1. tetragonal LaSc2S4Br (No. 123), shear strain of +1.5% between the [001] and [100] directions: GGA-PBEsol lowest ω_opt(Γ) (< 0 if imaginary) 18.65 1/cm
2. tetragonal zirconium germanate (ZrGeO4) (No. 119): PBEsol+D3(BJ)-ATM lowest ω_opt(Γ) (< 0 if imaginary) 156.0 1/cm
3. rhombohedral CdZnO2 (No. 160), (10-10) in-plane biaxial strain of +3%: PET-MAD-S 1.6 (machine-learned potential) lowest ω_opt(Γ) (< 0 if imaginary) 59.74 1/cm
4. orthorhombic titanium aluminide (TiAl) (No. 65): r²SCAN lowest ω_opt(Γ) (< 0 if imaginary) 278.4 1/cm
5. trigonal GaAlAsSb (No. 156): PET-MAD-S 1.6 (machine-learned potential) lowest ω_opt(Γ) (< 0 if imaginary) 56.52 1/cm
6. orthorhombic Ti4SiAl3 (No. 65): PET-OMAD-S (machine-learned potential) lowest ω_opt(Γ) (< 0 if imaginary) 127.9 1/cm
7. AlCl3, sheet, +1% biaxial strain in its plane: r²SCAN lowest ω_opt(Γ) (< 0 if imaginary) 112.0 1/cm
8. TaAsCl, 2D sheet, +3.2% uniaxial strain along the shortest lattice vector: r²SCAN (remark: doubtful: the cells may differ in a second way, such as a distortion that only some of them made, so their differences needn't come from the stated change) lowest ω_opt(Γ) (< 0 if imaginary) 77.29 1/cm
9. Ca2NI (R-3m): SevenNet-0 (machine-learned potential) lowest ω_opt(Γ) (< 0 if imaginary) 76.55 1/cm
10. WZr2TiSi4 (Pm): SevenNet-0 (machine-learned potential) lowest ω_opt(Γ) (< 0 if imaginary) 86.45 1/cm
11. trigonal GaAl2N3 (No. 156), uniaxially strained by +3% along [0001], zero transverse strain: GGA-PBEsol lowest ω_opt(Γ) (< 0 if imaginary) 144.6 1/cm, ε∞ (isotropic average) 5.087, orientationally averaged refractive index in the long-wavelength limit 2.256, signed birefringence (nε − nω) 0.029 [lab value: GaAl2N3 (alloy, P63mc): refractive index = 2.176 (film, in the basal plane, prism coupling at 632.8 nm)]
12. O3-sodium cobalt oxide (No. 166): GGA-PBEsol lowest ω_opt(Γ) (< 0 if imaginary) 198.5 1/cm
13. SnSeTe, 2D sheet, in the MoSeTe lattice: GGA-PBE lowest ω_opt(Γ) (< 0 if imaginary) 30.88 1/cm
14. trigonal Zn3In2S6 (No. 156), (0001) in-plane biaxial strain of +3.6%: PBE+D3(BJ) lowest ω_opt(Γ) (< 0 if imaginary) 34.36 1/cm
15. rhombohedral zinc germanium nitride (ZnGeN2) (No. 160), (0001) in-plane biaxial strain of +1.6%, no out-of-plane cell relaxation: PET-OMAD-S (machine-learned potential) lowest ω_opt(Γ) (< 0 if imaginary) 120.7 1/cm
16. tetragonal ThNi2Ge2 (No. 139), (001) in-plane biaxial strain of +1.5%: r²SCAN lowest ω_opt(Γ) (< 0 if imaginary) 19.09 1/cm
17. rhombohedral Na3LiI4 (No. 166): PET-MAD-S 1.6 (machine-learned potential) lowest ω_opt(Γ) (< 0 if imaginary) 36.04 1/cm
18. orthorhombic WNb2CN2 (No. 71): MACE-MPA-0 (machine-learned potential) lowest ω_opt(Γ) (< 0 if imaginary) -65.79 1/cm
19. trigonal InGaAl2P4 (No. 156), (0001) in-plane biaxial strain of +3%, no out-of-plane cell relaxation: GGA-PBEsol lowest ω_opt(Γ) (< 0 if imaginary) 53.77 1/cm
20. rhombohedral Zn2SnGeO6 (No. 146): rigid-ion Morse (force field) lowest ω_opt(Γ) (< 0 if imaginary) 139.2 1/cm
21. trigonal Mo2S2SeTe (No. 156), (0001) in-plane biaxial strain of -1.5%: PBE+D3(BJ) lowest ω_opt(Γ) (< 0 if imaginary) 34.76 1/cm
22. fluorite-type SrCl2 (Fm-3m), -2% biaxial strain in the (001) plane: GGA-PBEsol lowest ω_opt(Γ) (< 0 if imaginary) 150.8 1/cm, ε∞ (isotropic average) 3.064, orientationally averaged refractive index in the long-wavelength limit 1.750, signed birefringence (nε − nω) 0.006 [lab value: unstrained SrCl2 (Fm-3m): refractive index = 1.65 (at 589 nm); unstrained SrCl2 (fluorite, Fm-3m): electronic permittivity = 2.7 (80 K)]
23. Ge3Si3P8 (C2): PET-MAD-S 1.6 (machine-learned potential) lowest ω_opt(Γ) (< 0 if imaginary) 92.42 1/cm
24. rhombohedral ScSbSeTe2 (No. 160): LDA lowest ω_opt(Γ) (< 0 if imaginary) 46.80 1/cm